DFT results

Within vdW-DF2, rock-salt europous oxide is found to have an isotropic shear modulus of 56.8 GPa, an isotropic Young's modulus of 141 GPa, an isotropic Poisson's ratio of 0.237, an elastic constant C11 of 176 GPa, an elastic constant C12 of 45.6 GPa and an elastic constant C13 of 45.6 GPa. In experiments on EuO (Fm-3m), the C11 is 192 GPa (78 K) and the C12 is 42.5 GPa (single crystal, 78 K, ultrasonic velocities).